Calculations on GaAl2As3 (Imm2, No. 44) (+1% equibiaxial strain in (001)) with PET-MAD-S 1.6 (machine-learned potential) yield an E(ε) − E(0) of 1.470 meV per atom and an average in-plane normal stress (+ tensile, − compressive) of 1.020 GPa.
With PBE, we obtain for Hf3Si3N8 (Imm2) (remark: doubtful: it includes the strain energy of another functional's geometry) a formation energy from the elements of -1.06 eV per atom.
Calculations on Pd4Ni3 (R-3m, No. 166) with r2SCAN+rVV10 yield an average DOS within approximately ±0.2 eV of the Fermi level of 0.903 states/eV per atom, a near-EF spin polarization of -67.26 % and a largest on-site spin moment of 1.126 μ_B.
Calculations on SiCO4 (C222_1, No. 20) with SevenNet-l3i5 (machine-learned potential) yield a mean atomic volume of 10.8 Å³ per atom.
Calculations on Ag3AuS2 (Ibam) with PBE+D3(BJ) (remark: doubtful: the gap is so narrow that the bands may be crossed or inverted) yield a calculated min. direct gap of 0.254 eV.
Calculations on Cd6S3SeTe2 (P3m1) (+1.5% biaxial strain in the (0001) plane) with PBE yield an E(ε) − E(0) of 2.545 meV per atom and an average in-plane normal stress (+ tensile, − compressive) of 1.057 GPa.
With PBE, we obtain for Zr6BiSb (P-6m2, No. 187) a mean atomic volume of 22.7 Å³ per atom.
Calculations on K3Cd2Cl7 (I4/mmm) (on the lattice of K3Mn2Cl7) with PBE yield an average nearest-neighbor distance of 2.710 Å and a ⟨dNN⟩ (Cd site, 6-fold coordination) of 2.566 Å.
With PBEsol, we obtain for InB3P4 (P-43m) (remark: doubtful) a Hill-averaged shear modulus GH of 70.89 GPa, a Young's modulus (Voigt–Reuss–Hill average) of 179.0 GPa, an elastic modulus C11 of 207.5 GPa, an elastic modulus C12 of 84.67 GPa, an elastic modulus C44 of 78.01 GPa and a Voigt-Reuss-Hill Poisson ratio ν_VRH of 0.263.
Calculations on monoclinic Ag3VO4 (+3% equibiaxial strain in (001)) with r2SCAN (remark: doubtful) yield a me* of 1.90 m0.
With vdW-DF-cx, we obtain for fcc Ir an elastic modulus C44 of 280.3 GPa. In the lab, Ir (Fm-3m) shows a C44 of 256 GPa (fcc, 298 K).
Calculations on Co2NiCu (P-6m2, No. 187) with PBE yield a mean atomic volume of 11.2 Å³ per atom.
With r2SCAN, we obtain for MoAl (Cmmm, No. 65) (uniaxially strained by +3% along [100]) an average DOS within approximately ±0.2 eV of the Fermi level of 0.576 states/eV per atom and an applied uniaxial stress (σ > 0 for tension) of 5.042 GPa.
With PET-OMat-S (machine-learned potential), we obtain for Ba2NiB6O12 (R-3, No. 148) a lowest zone-centre optic mode frequency (negative when imaginary) of 98.79 1/cm.
With PBEsol, we obtain for InAuO (Cmme) a ρ of 9.262 g/cm3, an average nearest-neighbor distance of 2.120 Å, a cell parameter a of 6.191 Å, a length of lattice vector b of 8.491 Å, a c-axis length of 4.471 Å and a ⟨dNN⟩ (Au site, 2-fold coordination) of 2.020 Å.
Calculations on ZrPtSi (Pnma, No. 62) (+1.5% equibiaxial strain in (001)) with MACE-MPA-0 (machine-learned potential) yield a lowest zone-centre optic mode frequency (negative when imaginary) of 77.83 1/cm.
With PBEsol, we obtain for ZnCd3S2Se2 (P3m1, No. 156) (remark: doubtful) a low-frequency dielectric constant of 10.3.
With PBEsol, we obtain for 4H-SrMnO3 (P6_3/mmc, No. 194) (uniaxially strained by +1.6% along [1-100]) (remark: not the ground state) a mean lateral strain ε_lat of -0.370 %.
With EAM (force field), we obtain for CoAl4 (R-3m, No. 166) (remark: doubtful: it relaxed to a cell whose proportions differ from the given one's by over 8%) a compression modulus of 79 GPa.
With LDA, we obtain for CoNiGe2Si2 (R-3m, No. 166) an average DOS within approximately ±0.2 eV of the Fermi level of 0.202 states/eV per atom.
Calculations on TiP (Fm-3m) with PBEsol yield an average DOS within approximately ±0.2 eV of the Fermi level of 0.622 states/eV per atom, a Fermi-surface average of vF of 5.264 10⁵ m/s, a Hill-averaged shear modulus GH of 88.95 GPa, a Young's modulus (Voigt–Reuss–Hill average) of 222.5 GPa, an elastic modulus C11 of 362.7 GPa and an elastic modulus C12 of 41.58 GPa.
With PBE, we obtain for MnRuP (Pnma) a net magnetization of 1.09 μ_B/atom.
Calculations on a freestanding sheet of In3Ga5Se8 (ε_biax = +2% in plane) with LDA yield a calculated min. direct gap of 1.445 eV.
With PBEsol, we obtain for Fe5Co3 (C2/m, No. 12) (+2.4% equibiaxial strain in (001)) a mean atomic volume of 11.3 Å³ per atom.
Calculations on ZnGa2Se4 (Ama2, No. 40) (+1% equibiaxial strain in (001)) with HSE06@PBE yield a calculated min. direct gap of 1.668 eV. Experimentally, unstrained ZnGa2Se4 (defective stannite, I-42m) has a band gap of 2.32 eV (single crystal, 298 K, optical absorption).
With PBE, we obtain for PbSn3S4 (R-3m, No. 166) an elastic modulus C44 of 44.96 GPa, a Voigt-Reuss-Hill Poisson ratio ν_VRH of 0.251, a polycrystalline P-wave velocity of 4.152 km/s, a shear sound speed (polycrystalline) of 2.393 km/s and a Debye temperature ΘD from the average sound velocity of 267.7 K.
Calculations on ScBi2GaO6 (R3, No. 146) (uniaxially strained by -1% along [0001]) with B3LYP yield a calculated min. direct gap of 4.781 eV.
Calculations on ScZrCo2In (Cmmm, No. 65) with r2SCAN yield an average DOS within approximately ±0.2 eV of the Fermi level of 0.955 states/eV per atom.
With PBEsol, we obtain for Zn3CTe (P3m1) (on the lattice of Zn3CSe) an average nearest-neighbor distance of 2.209 Å and a ⟨dNN⟩ (Te site, 3-fold coordination) of 2.584 Å.
With GW (G₀W₀@LDA), we obtain for RbBr (Fm-3m, No. 225) (in the unit cell of RbI) a calculated energy band gap of 6.36 eV. As measured, unstrained RbBr (NaCl structure, Fm-3m) has a band gap of 7.2 eV.
Calculations on HfGeTi2O8 (Pmm2, No. 25) (-1% equibiaxial strain in (001)) with HSE06 yield a calculated min. direct gap of 4.128 eV.
Calculations on ScInO3 (R32, No. 155) with r2SCAN+rVV10 yield a me* of 0.36 m0.